Task: estimate the HSE06 result for orthorhombic Ca$_2$Ga$_2$O$_2$Se$_3$ in Pbcn, No. 60.
Answer: mean atomic volume 24.6 Å3/atom

Task: estimate the r²SCAN result for zinc blende beryllium sulfide.
Answer: mean atomic volume 14.5 Å3/atom

Q: What does r2SCAN+rVV10 give for monoclinic silicon monotelluride (SiTe) in C2/m, No. 12?
A: The mean atomic volume is 31.1 Å3/atom.

Task: estimate the r2SCAN+rVV10 result for monoclinic LaC$_2$IO$_6$ in C2/c, No. 15.
Answer: mean atomic volume 14.9 Å3/atom

Q: What does r²SCAN give for rhombohedral In$_6$TeO$_{12}$ in R-3, No. 148?
A: The mean atomic volume is 12.3 Å3/atom.

Q: What does HSE06+D3 give for AgZnGaSe3 in Cm?
A: The mean atomic volume is 23.4 Å3/atom.

Q: What does r²SCAN give for orthorhombic Ce$_4$Sn$_3$O$_4$ in Amm2, No. 38?
A: The mean atomic volume is 22.3 Å3/atom.

Task: estimate the HSE06 result for orthorhombic Sm$_2$PdO$_4$ in Cmce, No. 64.
Answer: mean atomic volume 13.9 Å3/atom

Q: What does r²SCAN give for tetragonal BaCu$_6$P$_2$ in P4/mmm, No. 123?
A: The mean atomic volume is 16.0 Å3/atom.

Q: What does r²SCAN give for tetragonal Ag$_8$Mg$_{15}$Al$_8$GeTe$_{32}$ in I-4, No. 82?
A: The mean atomic volume is 32.4 Å3/atom.

Q: What does r2SCAN+rVV10 give for trigonal AlSiTe$_3$ in P-31m, No. 162?
A: The mean atomic volume is 29.3 Å3/atom.

Task: estimate the r2SCAN+rVV10 result for NaInTe2 in I-42d.
Answer: mean atomic volume 37.2 Å3/atom
Experimentally, NaInTe2 (I4/mcm) has a volume of 31.53 Å³/atom (diffraction).

Task: estimate the PBEsol result for TiNiSi-type LaPtSn.
Answer: mean atomic volume 23.4 Å3/atom
Measurements on it find a volume of 23.63 Å³/atom (diffraction).

Task: estimate the HSE06+D3 result for Cd2ZnO3 in Imm2.
Answer: mean atomic volume 14.3 Å3/atom

Task: estimate the r2SCAN0 result for Sc8RuSi7O28 in Cm.
Answer: mean atomic volume 11.6 Å3/atom

Task: estimate the HSE06 result for monoclinic In$_2$HfS$_3$ in P2$_1$/m, No. 11.
Answer: mean atomic volume 26.1 Å3/atom

Q: What does r²SCAN give for hexagonal Mg$_3$Zr$_5$C in P6$_3$/mcm, No. 193?
A: The mean atomic volume is 20.6 Å3/atom.

Q: What does r2SCAN+rVV10 give for tetragonal CdZnSe$_2$ in I-42d, No. 122?
A: The mean atomic volume is 25.2 Å3/atom.

Task: estimate the r²SCAN result for L11 NiCu.
Answer: mean atomic volume 10.9 Å3/atom

Q: What does r²SCAN give for trigonal Hf$_{15}$Ti$_{16}$MnAl$_{16}$ in P-3m1, No. 164?
A: The mean atomic volume is 18.0 Å3/atom.

Q: What does HSEsol give for orthorhombic RaTi$_2$O$_5$ in Pnma, No. 62?
A: The mean atomic volume is 13.7 Å3/atom.

Q: What does r²SCAN give for LuNi2Ge2 in I4/mmm?
A: The mean atomic volume is 15.4 Å3/atom.

Q: What does HSE06 give for monoclinic Ba$_3$Bi$_2$(PO$_4$)$_4$ in C2/c, No. 15?
A: The mean atomic volume is 15.0 Å3/atom.
When it is measured, the volume is 14.60 Å³/atom (diffraction).

Q: What does r²SCAN give for triclinic TiNbSbO$_6$ in P-1, No. 2?
A: The mean atomic volume is 12.3 Å3/atom.